Computed values

When In$_{2}$Mg$_{3}$Se$_{6}$ (space group #146) is calculated with r²SCAN+rVV10, the isochoric specific heat at 298 K is 0.330 J/(g K). We ran PBEsol + spin-orbit coupling on TaB$_{2}$ (space group #141) and found that its resistivity at 300 K (a) is 8.6 μΩ cm and its resistivity at 300 K (c) is 9.5 μΩ cm. As measured, TaB2 (P6/mmm) has a resistivity of 14 μΩ cm. When K2Pb(SO4)2 (space group R-3m) is calculated with r²SCAN, the nearest neighbours (S–O) is 1.47 Å, the nearest neighbours (Pb–O) is 2.63 Å and the nearest neighbours (K–O) is 2.70 Å. We ran HSE06 + spin-orbit coupling on electrons in Rb2Au3Tl (space group Pmma) and found that its Seebeck coefficient at 300 K (doping 1e+18 per cm³) is -4 μV/K, its Seebeck coefficient at 300 K (doping 1e+19 per cm³) is -4 μV/K, its Seebeck coefficient at 300 K (doping 1e+20 per cm³) is -5 μV/K and its Seebeck coefficient at 300 K (doping 1e+21 per cm³) is -21 μV/K. When MoTe2 (space group P-6m2) is calculated with HSE, the electronic permittivity is 13.9, the refractive index is 3.73, the birefringence is 1.593, the reflectance below the gap is 0.333 and the electronic polarisability is 15.4 Å³ per formula unit. When MoTe2 (2H, P63/mmc) is measured, the electronic permittivity is 8.4 (along c, 77 K, derived from reflectance at 1.6 um, liquid-nitrogen temperature) and the refractive index is 4.84 (at 1550 nm, in the basal plane, spectroscopic ellipsometry). When MoTe2 (P63/mmc) is measured, the size of the birefringence is 1.54 (roughly, negative, for light of 1,550 nm, by spectroscopic ellipsometry, on exfoliated multilayer flakes). When In$_{2}$BaTe$_{2}$Se$_{2}$ (space group #66) is calculated with r²SCAN+rVV10, the mean phonon frequency (Ba) is 76 cm-1, the mean phonon frequency (In) is 119 cm-1, the mean phonon frequency (Te) is 99 cm-1 and the mean phonon frequency (Se) is 127 cm-1. When BiYOS$_{2}$ (space group #129) (T/K = 300) is calculated with r²SCAN+rVV10, the median speed (heat carriers along the best direction) is 2.2 km/s and the median lifetime (heat carriers along the best direction) is 3.8 ps. We ran r²SCAN on HfMgO$_{3}$ (space group #148) and found that its highest phonon frequency is 718 cm-1, its highest longitudinal phonon frequency at gamma is 718 cm-1, its mean phonon frequency is 364 cm-1, its Debye temperature of the mean phonon frequency is 699 K, its widest phonon gap is 0 cm-1 and its zero point energy is 67.8 meV/atom.